Simulation summary

[HSE06 with spin-orbit coupling] BeSi3As2 in I-4m2: calculated VBM–CBM gap = 1.05 eV
[HSE06] Y-211 (CuY2BaO5): calculated VBM–CBM gap = 3.78 eV
[HSEsol] ReAl8Ag16B7Se32 in P-4: calculated VBM–CBM gap = 1.39 eV
[HSE06] GaZnLa3SeS6 in P6_3: calculated VBM–CBM gap = 2.95 eV
[r2SCAN+rVV10] Hf2NaK3Te6 in C2/m: calculated VBM–CBM gap = 1.37 eV
[an optimally tuned hybrid with spin-orbit coupling] Ga5LiS8 in C2: calculated VBM–CBM gap = 3.45 eV
[HSE06] SnPbO3 in Imma: calculated VBM–CBM gap = 2.90 eV; vs experiment: SnPbO3 (Fd-3m): band gap 2.8 eV (powder, UV-vis diffuse reflectance)
[HSE06] SnCaNaKO4 in I-4: calculated VBM–CBM gap = 4.36 eV
[r2SCAN+rVV10] BeSr2As2 in Ibam: calculated VBM–CBM gap = 1.14 eV
[HSE06] Lu2CdSe4 in Fd-3m: calculated VBM–CBM gap = 1.51 eV
[HSE06] Al4V2O9 in P-3c1: calculated VBM–CBM gap = 2.62 eV
[r2SCAN] SrLaBiZnO6 in P21: calculated VBM–CBM gap = 1.57 eV
[DD-r2SCANH with spin-orbit coupling] LuRbO2 in R-3m: calculated VBM–CBM gap = 6.31 eV
[r2SCAN+rVV10] Sn2Bi2Se5 in P2_1/m: calculated VBM–CBM gap = 0.52 eV
[HSE06+D3] Y4Bi2S9 in C2/m: calculated VBM–CBM gap = 2.52 eV
[HSE06] Ac2Ce2O7 in Fd-3m: calculated VBM–CBM gap = 4.09 eV
[HSE06] AlGa3In8As12 in I-4: calculated VBM–CBM gap = 0.73 eV
[r2SCAN] Fe2NiAsTe2 in Cmcm: calculated VBM–CBM gap = 0.00 eV
[r2SCAN+rVV10] SeS3 in P2_1: calculated VBM–CBM gap = 1.84 eV
[HSE06] Cd2Rb2AsI3 in P-4m2: calculated VBM–CBM gap = 1.94 eV
[r2SCAN] Nb15Cu2Ba10Rb3O50 in Pm: calculated VBM–CBM gap = 0.59 eV
[HSE06] Bi2O3 in P-4: calculated VBM–CBM gap = 0.67 eV; vs experiment: Bi2O3 (P21/c): band gap 2.8 eV (approximate)
[HSE06] Pb3VO8P in R3m: calculated VBM–CBM gap = 4.38 eV
[r2SCAN+U+rVV10] MnSe2O7 in C2/c: calculated VBM–CBM gap = 2.21 eV